Computed values

body-centered cubic tantalum, -0.5% biaxial strain in the (111) plane by MS-B86bl => average volume per atom 17.7 Å³/atom; vs experiment: unstrained Ta (Im-3m): volume 18.01 Å³/atom (diffraction)
SnGe in P-3m1 by HLE17 => calculated energy gap 0.00 eV
Pt2B in P63/mmc by rMS-RPBEl => DOS within ~0.2 eV of E_F 0.576 states/eV per atom
Ge₃SeTe₂ in P3m1, no. 156 by HLE17 => calculated direct band gap 0.929 eV
ordered Hg₀.₈Zn₀.₂Se₀.₂Te₀.₈ in R3m, no. 160 by PET-OMAD-S (machine-learned potential) => heat of formation -0.19 eV per atom
TiNbGaC (titanium niobium gallium carbide) in P6₃mc, no. 186 by LDA => DOS within ~0.2 eV of E_F 0.291 states/eV per atom
InAlO₃ (indium aluminum oxide) in R3m, no. 160 by GGA-PBEsol => compression modulus 197 GPa
vacancy-ordered double perovskite cesium hexabromostannate in Fm3̄m, no. 225 by GGA-PBEsol => average volume per atom 35.1 Å³/atom